TaPd7 (C2/m) | DFT (LDA) | density of states N(E) averaged over approximately E_F ± 0.2 eV 0.616 states/eV per atom
In4GaP3As2 (Imm2), +1% biaxial strain in the (001) plane | DFT-HSE06 | V/N 25.7 Å³/atom
HfAuGeSi (P4/nmm) | DFT-HSE06 | density of states N(E) averaged over approximately E_F ± 0.2 eV 0.326 states/eV per atom
Ba2ZnBi2 (Cmc2_1) | DFT-HSE06 | V/N 38.5 Å³/atom [experimental value: Ba2ZnBi2 (Ibam): volume 36.96 Å³/atom (200 K, diffraction)]
In3Ga2As5 (C2), +2.4% biaxial strain in the (100) plane | DFT-r2SCAN | distance from As to its farthest first-shell neighbor 2.672 Å | strain perpendicular to the (100) plane -2.131 %
Ti4Co3IrP4 (P-43m), on the lattice of Ti4Co3IrAs4 | DFT-PBEsol | calculated band gap 1.04 eV
InBiSe2 (Pm) | HISS+SOC | calculated band gap 0.00 eV
anti-K2NiF4-type Ca4Bi2O, +4.5% biaxial strain in the (100) plane | DFT-r2SCAN | orientationally averaged effective hole mass (harmonic average) 0.210 m_0 | elastic strain energy 31.22 meV/atom | mean in-plane stress (negative in compression) 3.971 GPa
CoCu3C6N6 (P-31m) | RS-DDH | calculated lowest direct bandgap 4.960 eV
cadmium silicon phosphide chalcopyrite, -1.6% uniaxial strain along [110] | WC | electron effective mass 0.33 m_0
In2GaAs3 (P-4m2) | vdW-DF3-opt2 | V/N 27.0 Å³/atom
SnBi3O7 (C222_1) | DFT-PBEsol (remark: doubtful: the average over energy may be far from the value at the Fermi level itself, and can even change the other way) | density of states N(E) averaged over approximately E_F ± 0.4 eV 0.300 states/eV per atom
WMn4Al (F-43m) | DFT-PBEsol (remark: doubtful) | largest single-site spin moment (m_max) 0.311 Bohr magnetons
cubic bismuth stannate, +2% uniaxial strain along [110], other dimensions held | DFT-r2SCAN | calculated lowest direct bandgap 3.381 eV
Pt9AuSn2 (P4/mmm) | DFT-HSE06 | E_form -0.33 eV atom⁻¹
NbFeAs (P-62m) | SevenNet-0 (machine-learned potential) (remark: not the ground state) | C44 49.27 GPa | Hill-averaged Poisson ratio 0.427 | polycrystalline longitudinal sound velocity 5.359 km s⁻¹ | polycrystalline transverse sound velocity 1.908 km s⁻¹ | θ_D from elastic constants 265.8 K
ZrMoSi (Pnma) | DFT-r2SCAN | cell parameter a 6.988 Å | b 3.525 Å | lattice constant c 8.219 Å | theoretical density 7.062 g/cm3 | avg. NN distance r_NN 2.599 Å | shortest center-to-vertex distance in the Zr coordination polyhedron 2.750 Å
Sb2WO6 (C2/m) | DFT-PBEsol | average Sb-site bond length (first coordination sphere) 2.451 Å
C9H9ClO3 (P21) | rVV10 | orientationally averaged effective hole mass (harmonic average) 2.615 m_0
RbKBrI (P4/mmm) | DFT (LDA) | frequency of the lowest Γ-point optical mode (negative values denote imaginary frequencies) 26.88 1/cm
SrPdCl6 (R-3) | DFT (LDA) | C13 30.91 GPa | C33 60.55 GPa | C44 13.76 GPa | Hill-averaged Poisson ratio 0.381 | polycrystalline longitudinal sound velocity 3.952 km s⁻¹ | polycrystalline transverse sound velocity 1.734 km s⁻¹
Pd2Pt6In (Imm2), +1.5% biaxial strain in the (100) plane | DFT-HSE06 | density of states N(E) averaged over approximately E_F ± 0.2 eV 0.685 states/eV per atom | elastic strain energy 2.101 meV/atom | mean in-plane stress (negative in compression) 1.602 GPa
MgSc2SiO6 (R-3) | optB88-vdW | electron effective mass 1.85 m_0
Ca2Pt2Al (Immm) | BLYP | V/N 22.4 Å³/atom
CsK2MnS4 (I-42m) | DFT-PBEsol (remark: doubtful) | orientationally averaged effective hole mass (harmonic average) 2.233 m_0
L12 Fe3Ga | DFT-PBEsol | magnetic moment 1.74 Bohr magnetons per atom
Hf2FeZn (P4/mmm) | DFT-PBEsol | calculated band gap 0.00 eV
NbMnAs (P-62m) | SevenNet-0 (machine-learned potential) (remark: not the ground state) | C44 43.64 GPa | Hill-averaged Poisson ratio 0.421 | polycrystalline longitudinal sound velocity 5.240 km s⁻¹ | polycrystalline transverse sound velocity 1.936 km s⁻¹ | θ_D from elastic constants 268.1 K
ZnBiNO (P4/nmm), at 12 GPa | r2SCAN-L | median optical transition energy 4.464 eV
TaGeAs (P4/nmm) | DFT (LDA) (remark: doubtful: it includes the strain energy of another functional's geometry) | E_form -0.40 eV atom⁻¹
SrBiFeSnO6 (R3) | TASK (remark: not the ground state) | largest single-site spin moment (m_max) 4.251 Bohr magnetons
CdHg2S2Se (R3m) | GAM | V/N 29.3 Å³/atom